tetragonal Ba₃As₂ (I4̄2d, no. 122) | PBEsol | atomic volume: 36.0 Å³ per atom
monoclinic B₂O₃ (C2/c, no. 15) | r2SCAN+rVV10 | atomic volume: 9.5 Å³ per atom; vs observed: B2O3 (P3121): volume 9.05 Å³/atom (diffraction)
ThMn2P2 (P21/m) | r²SCAN | atomic volume: 16.2 Å³ per atom
trigonal Na₂EuAu₂ (P3̄m1, no. 164) | PBE | atomic volume: 28.1 Å³ per atom
tetragonal AlP₃O₉ (P4₃2₁2, no. 96), spin-paired calculation | r2SCAN+rVV10 | atomic volume: 16.0 Å³ per atom; vs observed: AlP3O9 (P21/c): volume 13.98 Å³/atom (296 K, diffraction)
K3AlH6 (Fm-3m) | HSE06 | atomic volume: 15.4 Å³ per atom
hexagonal FeF₃ (P6₃/mcm, no. 193) | r2SCAN+U | atomic volume: 14.1 Å³ per atom; vs observed: FeF3 (R-3c): volume 12.98 Å³/atom (diffraction)
CeReFeB6 (Pmmm) | r²SCAN | atomic volume: 9.5 Å³ per atom
orthorhombic La₃GaI₄ (Immm, no. 71) | rev-vdW-DF2 | atomic volume: 38.3 Å³ per atom
RbKPdSe6 (P42/m) | r2SCAN+rVV10 | atomic volume: 28.2 Å³ per atom
orthorhombic NaMnF₄ (Cmm2, no. 35) | r2SCAN+U | atomic volume: 13.0 Å³ per atom; vs observed: NaMnF4 (P21/c): volume 12.78 Å³/atom (diffraction)
rhombohedral La₂NiFeO₆ (R3̄, no. 148) | r2SCAN+U | atomic volume: 11.8 Å³ per atom
hexagonal W₅MoC₆ (P6̄2m, no. 189) | r²SCAN | atomic volume: 10.4 Å³ per atom
rhombohedral ScTaC₂ (R3̄m, no. 166) | r²SCAN | atomic volume: 11.7 Å³ per atom
vacancy-ordered double perovskite K₂PdCl₆ | r2SCAN+rVV10 | atomic volume: 24.7 Å³ per atom; vs observed: volume 24.86 Å³/atom (diffraction)
rhombohedral NaGeCl₃ (R3c, no. 161) | r2SCAN+rVV10 | atomic volume: 27.9 Å³ per atom